Calculations on TiOBr2 (Imm2) with HSE06 yield a theoretical band gap of 2.64 eV.
Calculations on Ca2HfZrN4 (R-3m) with DD-r2SCANH with spin-orbit coupling yield a theoretical band gap of 1.52 eV.
Calculations on IrI₂Cl (C2/m, no. 12) with HSE06 yield a theoretical band gap of 2.31 eV.
With HSE06, we obtain for LaTa₂O₅N (P4/mmm, no. 123) a theoretical band gap of 2.07 eV.
Calculations on GeO₂ (I-42d, no. 122) with DD-RSH-CAM with spin-orbit coupling yield a theoretical band gap of 8.64 eV. In the lab, GeO2 (rutile, P42/mnm) shows a band gap of 4.68 eV (10 K, optical absorption).
With HSE06, we obtain for Na₂PbMgO₄ (P2/m, no. 10) a theoretical band gap of 2.73 eV.
With HSE06, we obtain for hexagonal GaTe (P6₃/mmc, no. 194) a theoretical band gap of 0.90 eV. Measurements on GaTe (P63/mmc) find a smallest direct gap of 1.45 eV (film, optical transmission).
With HSE06, we obtain for ZrIrBi (F-43m) a theoretical band gap of 0.98 eV.